Computed values

| Formula | Symmetry | Case | Theory | Remark | Result | measured |
|---|---|---|---|---|---|---|
| CaAg₂ | Imma | yttrium-for-calcium substitution, on 1 of 8 sublattice sites | r²SCAN | - | density of states within about 0.4 eV of the Fermi level 0.434 states/eV per atom | - |
| (100)-oriented YNbSi surface | P4/nmm | 5.9 Å thick film | HSE | - | theoretical band gap 0.00 eV | - |
| Sr₂IrAuC | P4/mmm | phosphorus-for-carbon substitution, on 1 of 6 sublattice sites | SevenNet-0 (machine-learned potential) | - | substitution energy -0.80 eV | - |
| PNO | Cc | fluorine-for-oxygen substitution, on 1 of 12 sublattice sites | r2SCAN+D3(BJ) | - | net spin moment of the cell 1 μB; largest spin moment on one atom 0.161 μB | - |
| lanthanum yttrium sulfide | P2₁/m | arsenic-for-sulfur substitution (5-fold site), on 1 of 24 sublattice sites | TASK | - | net spin moment of the cell 1 μB | - |
| (100)-oriented BaPtIn₃ surface | P4/nmm | 9.6 Å thick film | HSE12s | doubtful: it includes the strain energy of another functional's geometry | surface energy 0.72 J/m² | - |
| Cd₅S₃SeTe | Imm2 | - | Stillinger-Weber (force field) | - | shear modulus (Hill average) 32.44 GPa; Young's modulus (Hill average) 81.34 GPa; Poisson's ratio (Hill average) 0.254; longitudinal speed of sound in a polycrystal 4.303 km/s; transverse speed of sound in a polycrystal 2.472 km/s; elastic Debye temperature 272.3 K | - |
| Ba2ZnAl | R3m | - | r²SCAN | - | density of states within about 0.4 eV of the Fermi level 0.975 states/eV per atom | - |
| (110)-oriented Co₄Pt surface | I4/m | 8.0 Å thick film | HSE | - | theoretical band gap 0.00 eV | - |
| Ti2VGe6 | C222 | neutral Ti vacancy, 36-atom cell | vdW-DF3-opt2 | - | density of states within about 0.4 eV of the Fermi level 0.474 states/eV per atom | - |
| lithium yttrium fluoride | I4₁/a | - | r²SCAN | - | volume 11.9 Å³ per atom | volume = 11.93 Å³/atom (diffraction) |
| Ca4HfNb3N8 | R-3m | neutral H interstitial, 32-atom cell, from the pure elements | PET-OMat-S (machine-learned potential) | - | formation energy 1.17 eV | - |